DFT results

## cubic barium zirconium oxide, Nb-on-Zr substitution, x_Nb = 14.3%
LDA results
a: 4.138 Å
average bond length at the dopant site (6 nearest neighbors): 2.007 Å
relative variation of the volume per atom: -1.080 %

## (0001) α-quartz silicon(IV) oxide surface, thickness t = 7.3 Å
PBEsol results
surface energy per unit area: 2.37 J/m2
observed: SiO2 (quartz, P3121): mean surface energy = 0.78 J/m² (powder)

## Al3N2P in Imm2, neutral P-site vacancy, 30 atoms/cell
PBE results
mean radial shift ⟨Δr⟩ of the defect's first neighbours (negative if inward): -0.130 Å
maximum host-atom displacement: 0.350 Å

## Mo3S4SeTe in Cm, sheet, 3-layer slab
PBE+D3(BJ) results
energy of cleavage: 0.59 J/m2

## columbium (Nb) in Im-3m, (110)-oriented surface, thickness t = 7.0 Å
PBE results
vacuum work function: 4.60 eV
observed: work function = 4.63 eV ((110) face)

## (10-10) wurtzite SiGe surface, film thickness: 16.9 Å, termination: H
PBEsol results
electron affinity (EA): 3.72 eV

## (11-20) InAlAsSb surface in R3m, thickness t = 6.5 Å
PBEsol results
ionisation energy: 4.98 eV

## fluorite-type CoSi2 in Fm-3m, (111) surface, 12.3 Å film
PBE results
density of electronic states g(E) within roughly 0.2 eV on either side of the Fermi level: 0.518 states/eV per atom

## W4S7Te in Cm
WC results
effective mass of electrons: 0.53 m_e

## Ti8CN3 in C222
AM05 results
density of electronic states g(E) within roughly 0.4 eV on either side of the Fermi level: 0.494 states/eV per atom

## gray antimony (Sb), (0001)-oriented surface, thickness t = 14.7 Å
rSCAN results
remark: doubtful: it includes the strain energy of another functional's geometry
surface energy per unit area: 0.11 J/m2

## Pb4SnS4Te in Cm, neutral interstitial O, 30-atom cell, chemical potentials of the pure elements
PBE results
remark: doubtful: it includes the strain energy of another functional's geometry
formation energy: -0.19 eV

## CoNiGeSi in P21/m, (001) surface, 11.7 Å film
PBEsol results
surface energy per unit area: 1.95 J/m2

## (010) Ru2PSb surface in Pmn2_1, thickness t = 19.4 Å
PW91 results
remark: doubtful: it includes the strain energy of another functional's geometry
surface energy per unit area: 1.35 J/m2

## tin germanide SnGe in P6_3mc, neutral Ge-site vacancy, 36 atoms/cell
PBEsol results
mean radial shift ⟨Δr⟩ of the defect's first neighbours (negative if inward): -0.421 Å
maximum host-atom displacement: 0.474 Å

## Sn3SiO8 in Cmmm, F-on-O substitution (next to 1 Si and 2 Sn), 1 out of 16
LDA results
remark: doubtful: it includes the strain energy of another functional's geometry
energy of substitution: 0.61 eV

## CsAl3 in F222, Pb substituting for Al (4-fold site), 1 in 18
LDA results
remark: doubtful: it includes the strain energy of another functional's geometry
energy of substitution: -0.02 eV

## SrCu2Ga intermetallic in R-3m, (11-20)-oriented surface, thickness t = 4.2 Å
revPBE+D3(BJ) results
remark: doubtful: it includes the strain energy of another functional's geometry
surface energy per unit area: 1.32 J/m2

## hafnium zirconium sulfide HfZrS4 in C2/m, sheet, 2-layer slab
LDA results
electron affinity (EA): 5.68 eV

## YPtGa3 intermetallic in I-4m2, (100)-oriented surface, thickness t = 4.1 Å
PBEsol results
surface energy per unit area: 1.27 J/m2

## (010) GeHfO4 surface in P2_1/m, thickness t = 7.8 Å
HSE06@PBE results
computed E_g (direct): 5.754 eV

## hafnium zirconium titanium oxide HfZrTi2O8 in C2
PBEsol results
cell volume per atom: 12.7 Å^3/atom

## carborundum (SiC) in P3m1, Bi-on-Si substitution (site 3 of 5), 1 out of 20
PBEsol results
remark: doubtful: it includes the strain energy of another functional's geometry
energy of substitution: 6.32 eV

## RhPd in R-3m, (10-11) surface, 9.3 Å film
PBEsol results
vacuum work function: 5.12 eV

## (110) tetragonal silicon(IV) sulfide surface in I-42d, thickness t = 13.6 Å
r2SCAN results
electron affinity (EA): 4.21 eV

## Rb2Mg2SbBi in P4mm, Na substituting for Mg, 1 in 8
PBE results
remark: doubtful
total spin magnetic moment of the cell: 0.283 μB
max. atomic spin moment m_s: 0.057 μB

## antimony orthophosphate (SbPO4) in P2_1/m, (010)-oriented surface, thickness t = 7.3 Å
PBE+D3 results
electron affinity (EA): 3.00 eV

## Hf3SSe5 in R3, sheet, 2-layer slab
r2SCAN+D3(BJ) results
energy of cleavage: 0.34 J/m2

## Si6SnGe5 in P31m
PBEsol results
remark: doubtful: the gap is so narrow that the bands may be inverted
effective mass of electrons: 0.12 m_e

## hafnium(IV) oxide (HfO2) in P-3m1
PBE0@PBE results
computed largest E_g near the Fermi energy: 7.072 eV
computed energy gap between occupied and unoccupied states: 7.072 eV
observed: HfO2 (phase not stated): band gap = 5.8 eV

## beta-trisilicon tetranitride, neutral interstitial Li, 28 atoms/cell
PBE+D2 results
remark: doubtful
total spin magnetic moment of the cell: 0.062 μB
max. atomic spin moment m_s: 0.001 μB

## InGa3S4 in Pm
PBEsol results
mean nearest-neighbour (NN) distance of indium for a coordination number of 4: 2.551 Å
mean nearest-neighbour (NN) distance of gallium for a coordination number of 4: 2.393 Å